DFT results

When a neutral native Al interstitial in In₃Al₄P₄Sb₃ (R3m) (42-atom cell, chemical potentials of the pure elements) is calculated with PET-OMat-S (machine-learned potential), the E_f is 0.50 eV.

We ran HSE06 on SrPd₂Bi (Pmmn) and found that its density of states within about 0.4 eV of the Fermi energy is 0.388 states/eV per atom.

When a (100) slab of Pb₃Sn₂Se₂Te₃ (C2/m) (19.1 Å thin film) is calculated with SCAN, the ionization potential is 4.37 eV.

When corundum-type Mg₄Ta₂O₉ (P3̄c1) is calculated with PBEsol, the average electron effective mass is 1.11 mₑ.

When a Sb-on-S substitution in Ga₂S₂Te (I4₁md) (substituted fraction x = 1/12) is calculated with PBEsol (remark: doubtful), the net spin magnetisation per cell is 0.110 μ_B and the largest single-site spin moment (m_max) is 0.020 μ_B.

When NdCo2P2 (I4/mmm) is calculated with BEEF-vdW, the density of states within about 0.2 eV of the Fermi energy is 1.595 states/eV per atom, the spin polarization around the Fermi energy is 73.00 % and the largest single-site spin moment (m_max) is 3.086 μ_B. Experiment gives it an ordered moment of 2.78 μB (for Nd, 2 K, neutron powder diffraction).

When I substituting for Te (next to 1 Sn, 1 Ti and 1 Zr) in Zr2TiSnTe8 (P2/m) (1 in 16) is calculated with r2SCAN+D3(BJ), the ΔE_sub is -0.87 eV.

We ran r2SCAN on a (101̄0) slab of TaWCo₄ (P3̄m1) (12.1 Å thin film) (remark: doubtful: it includes the strain energy of another functional's geometry) and found that its surface energy γ is 3.08 J/m^2.